Calculations on GaSiSe₃ (space group P3̄1m) with r²SCAN+rVV10 yield a density of 4.82 g/cm³, an energy above competing phases of 58 meV/atom and a cohesive energy of 3.71 eV/atom.
Calculations on KAg₃Te₂ (space group C2/m) with r²SCAN+rVV10 yield a density of 6.32 g/cm³, an energy above competing phases of -4 meV/atom and a cohesive energy of 3.01 eV/atom.
Calculations on silicon monotelluride (space group Fmmm) with r²SCAN+D4 yield a formation energy of 0.04 eV/atom.
With r²SCAN, we obtain for Ti4O (space group R-3) a magnetic moment of 0.00 μB/atom.
As measured, Co2(AsO4)(OH) (Pnnm) has a volume of 11.88 Å³/atom (293 K, diffraction). Calculations on Co2(AsO4)(OH) (space group Pnnm) with r²SCAN+U yield a volume of 12.0 Å³/atom.
Calculations on a H interstitial in InGeSe₃ (space group P3̄1m) with the study of a defect in DD-RSH-CAM (with r²SCAN+rVV10's lattice and size correction) yield a defect's acceptor level by DD-RSH-CAM, above the valence-band top of 1.48 eV, a defect's deepest level by DD-RSH-CAM, from the nearer band edge of 0.17 eV, an interstitial hydrogen's donor level below the conduction-band bottom, by DD-RSH-CAM of 0.17 eV and a formation energy of interstitial H⁺ at the valence-band top, from H2 gas, by DD-RSH-CAM of 0.23 eV.
With r²SCAN+D4, we obtain for the (0001) Ga₂ZrI₆ surface (space group R3̄) an ionization potential of 5.50 eV.
With r²SCAN, we obtain for SbO(PO4) (space group C2/c) a depth of the self-trapped hole's level of 2.30 eV and a hole self-trapping energy of 0.963 eV.
With r²SCAN, we obtain for Pt₃Cu₂ (space group R3̄m) a bulk modulus of 229 GPa.
With r²SCAN, we obtain for the (001) alpha-ThSi2-type lanthanum disilicide surface a surface energy of 0.90 J/m2.
Calculations on α-gadolinium molybdate with r²SCAN yield a shear modulus of 29 GPa and a Young's modulus of 78 GPa.
Calculations on a neutral Ag-site vacancy in Ag₂CdSiTe₃Se (space group Cm) (at the Ag-rich extreme) with r²SCAN+rVV10 yield a formation energy of 0.18 eV.